Simulation summary

According to EAM (force field), TaCo4Cu (F-43m) (+1.5% biaxial strain in the (001) plane) has an atomic volume of 12.5 Å^3/atom. According to MACE-MPA-0 (machine-learned potential), Fe2CoGe (F-43m) (+1% biaxial strain in the (110) plane) has an atomic volume of 12.0 Å^3/atom. According to SevenNet-l3i5 (machine-learned potential), intermetallic BaCoGa6 (P4/mmm) (15 GPa) has an atomic volume of 16.7 Å^3/atom. At the PET-OMat-S (machine-learned potential) level, the strontium platinum iodide Sr2PtI (P2_1/m) shows an atomic volume of 33.5 Å^3/atom. At the DFT (PBEsol) level, the gallium aluminum nitride GaAlN2 (C2/m) shows an atomic volume of 11.7 Å^3/atom. According to DFT (r2SCAN), the calcium strontium telluride Ca4SrTe5 (R-3m) has an atomic volume of 33.6 Å^3/atom. According to DFT (r2SCAN), Nb2Mo3Ru3 (Cmmm) has an atomic volume of 15.5 Å^3/atom. According to DFT (r2SCAN), SnPb3Se2Te2 (P4/mmm) (uniaxial [110] strain of +1.5%) has an atomic volume of 32.1 Å^3/atom. According to PET-OMAD-S (machine-learned potential), Si3Se4 (C2/m) has an atomic volume of 20.2 Å^3/atom. At the PET-OMAD-S (machine-learned potential) level, La2MoO6 (I-42m) (at 6 GPa) shows an atomic volume of 15.8 Å^3/atom. In the lab, La2MoO6 (I-42m) at ambient pressure shows a volume of 14.85 Å³/atom (diffraction). At the DFT (PBEsol) level, ScSrBaSbO6 (R3) shows an atomic volume of 13.4 Å^3/atom. According to DFT (r2SCAN), the titanium niobium vanadium nitride TiNbV2N4 (P4/mmm) (+2% equibiaxial strain in (110)) has an atomic volume of 9.8 Å^3/atom. At the Stillinger-Weber (force field) level, Zn3HgS3Te (R3m) (+0.8% equibiaxial strain in (0001)) shows an atomic volume of 23.1 Å^3/atom. According to r²SCAN+rVV10, Ti2Mo2C3N (R-3m) has an atomic volume of 10.0 Å^3/atom. According to HSE06+D3(BJ), C3H12BN (R3m) has an atomic volume of 7.6 Å^3/atom. Experiment gives C3H12BN (R3m) a volume of 8.25 Å³/atom (150 K, diffraction). According to DFT (PBEsol), dhcp Co (P6_3/mmc) (alternating spin-up and spin-down (11-20) planes) has an atomic volume of 9.8 Å^3/atom. In experiments on Co (Fm-3m), the volume is 11.17 Å³/atom (diffraction).